compound	space group	system	functional	remark	antiferromagnetic ordering temperature T_N by HSE06 total-energy mapping [K]	expt.
MgV₄O₅	I4/m, no. 87	transition: Néel	HSE06 fit to orders, Monte Carlo	-	260	-
Mn2ZnAs2	P42/nmc	-	HSE06 fit to orders, Monte Carlo	classical, and 398 K with the quantum factor	283	-
ScOsO₄	P4̄2₁m, no. 113	transition: Néel	HSE06 fit to orders, Monte Carlo	-	294	-
thiospinel CoRh₂S₄	-	transition: Néel	HSE06 fit to orders, Monte Carlo	-	126	Néel temperature 418 K (for Co, of the Co moments)
Li₃MnO₂F₂	Cc, no. 9	transition: Néel	HSE06 fit to orders, Monte Carlo	-	131	-
rock-salt CoO	Fm-3m	transition: Néel	HSE06 fit to orders, Monte Carlo	-	276	Néel temperature 291 K (cubic)
Mn₂BeAs₂	P4₂/nmc, no. 137	couplings: orders-hse06, transition: Néel, kelvin: 300	HSE06 fit to orders, Monte Carlo	classical, and 536 K with the quantum factor	378	-
Sr₃FeSbO₇	I4mm, no. 107	-	HSE06 fit to orders, Monte Carlo	classical, and 374 K with the quantum factor	267	-
RbAgFeF6	Cccm	couplings: orders-hse06, transition: Néel, kelvin: 300	HSE06 fit to orders, Monte Carlo	classical, and 622 K with the quantum factor	263	-